| crystal | symmetry | system | functional | volume [Å³/atom] | lab value |
|---|---|---|---|---|---|
| cadmium telluride | - | -0.5% uniaxial strain parallel to [111] | DFT (PBE) | 36.2 | unstrained CdTe (F-43m): volume 34.01 Å³/atom (diffraction) |
| V2Ru3Sb4 | P63/mmc | - | DFT (PBE) | 18.9 | - |
| ZrNbN2 | Imma | - | PET-OMat-S (machine-learned potential) | 11.6 | - |
| Nb2As3 | C2/m, monoclinic | - | rSCAN | 19.5 | - |